First-principles data

## stishovite (SiO2) [P42/mnm], +1.5% uniaxial strain along [110]
DFT (PBEsol) results
remark: without LO-TO splitting
highest phonon wavenumber at q = 0 (without LO–TO splitting): 912 cm^-1
measured: unstrained SiO2 (P42/mnm): highest zone-centre phonon = 966.2 cm⁻¹ (Raman)

## Hf3TiC3N [R3m], +0.5% biaxial strain in the (0001) plane
DFT (PBEsol) results
cell volume per atom: 11.6 Å^3/atom

## Sn2PbO3 [P21/m]
SevenNet-l3i5 (machine-learned potential) results
cell volume per atom: 19.9 Å^3/atom

## Al2AsP [P3m1], P3m1 order with 33% unlike pairs
PBE+D3(BJ) results
remark: doubtful: it includes the strain energy of another functional's geometry
enthalpy of formation: -0.50 eV/atom

## GaBSb2 [R3m]
DFT (PBEsol) results
enthalpy of formation: 0.28 eV/atom

## Au3Zn [Pm-3m]
PET-OMat-S (machine-learned potential) results
enthalpy of formation: -0.15 eV/atom

## LiLaBi2 [P4/nmm], +0.75% uniaxial strain along [110]
PW91 results
remark: doubtful
density of states N(E) averaged over approximately E_F ± 0.2 eV: 0.286 states/eV per atom

## gamma-TiH [P42/mmc]
DFT (PBE) results
min. optical phonon freq. at Γ (imag. as negative): 192.6 cm^-1

## Pt7Li [Fm-3m], +1.6% uniaxial strain along [110], other dimensions held
DFT (PBE) results
calculated energy band gap: 0.00 eV

## In2AlGaMg2O8 [Pm], +1% uniaxial strain along [001]
DFT (PBE) results
remark: doubtful
directionally averaged hole effective mass (harmonic mean): 2.886 m_0

## ZrAl2BaO6 [R32], at 6 GPa
PET-OMAD-S (machine-learned potential) results
cell volume per atom: 10.4 Å^3/atom

## hexagonal cadmium(II) selenide
CHGNet 0.3.0 (machine-learned potential) results
cell volume per atom: 29.9 Å^3/atom
measured: volume = 28.05 Å³/atom (diffraction)